Calculated properties

PBE+U predicts that Pb2NiV2O8 (space group P21/m, no. 11) has a largest on-site spin moment of 1.760 Bohr magnetons. LDA predicts that Cr3MnSi4 (space group R3) (+0.8% biaxial strain in the (0001) plane) (remark: doubtful) has a largest on-site spin moment of 0.303 Bohr magnetons. r2SCAN gives Ba3Fe2Mn3O12 (space group P-62m, no. 189) a largest on-site spin moment of 3.590 Bohr magnetons. WC predicts that cubic spinel CuCr2O4 has a largest on-site spin moment of 2.533 Bohr magnetons. In experiments on CuCr2O4 (Fddd), the ordered moment is 2.61 μB (for Cr, 2 K, neutron powder diffraction). PBE+U predicts that GdRuGa3 (space group Pm-3m, no. 221) has a largest on-site spin moment of 6.920 Bohr magnetons. PBEsol+U gives tetragonal rutile VO2 (at the lattice parameters of TiO2) a largest on-site spin moment of 1.094 Bohr magnetons. PBE+U gives CoGaO3 (space group Cmcm, no. 63) a largest on-site spin moment of 2.830 Bohr magnetons. PBEsol gives PbCaFeBiO6 (space group F-43m) a largest on-site spin moment of 2.395 Bohr magnetons. PBE gives an atomically thin sheet of MnI2 (at the lattice parameters of MgI2) a largest on-site spin moment of 4.659 Bohr magnetons. PBE predicts that ScCo6P4 (space group P-6m2) has a largest on-site spin moment of 0.000 Bohr magnetons. r2SCAN gives Na3Li2CoO4 (space group Pmn21, no. 31) a largest on-site spin moment of 2.900 Bohr magnetons. PBEsol gives PbFe2TiO6 (space group R3) (-0.5% biaxial strain in the (0001) plane) a largest on-site spin moment of 3.625 Bohr magnetons, an E(ε) − E(0) of 0.643 meV per atom and an average in-plane normal stress (+ tensile, − compressive) of -1.466 GPa. r2SCAN predicts that Nd2MnO4 (space group Fmmm, no. 69) (at the lattice parameters of Nd2CoO4) has a largest on-site spin moment of 3.113 Bohr magnetons. PBEsol predicts that MnCr2S4 (space group C2/m, no. 12) (under uniaxial strain of -1.2% in the [010] direction) has a largest on-site spin moment of 3.431 Bohr magnetons, an E(ε) − E(0) of 1.019 meV per atom and a σ (uniaxial, tension positive) of -0.954 GPa. Measurements on unstrained MnCr2S4 (Fd-3m) find an ordered moment of 4.7 μB (powder, for Mn, 4.2 K, neutron diffraction). PBEsol+D3(BJ) gives CeB6 (space group Pm-3m, no. 221) (under uniaxial strain of +0.5% in the [111] direction) a largest on-site spin moment of 0.525 Bohr magnetons, an E(ε) − E(0) of 0.138 meV per atom and a σ (uniaxial, tension positive) of 0.967 GPa. Experimentally, unstrained CeB6 (CaB6 type, Pm-3m) has an ordered moment of 0.7 μB (for Ce, 1.3 K). rev-vdW-DF2 gives MoReTe4 (space group P-3m1, no. 164) a largest on-site spin moment of 0.374 Bohr magnetons.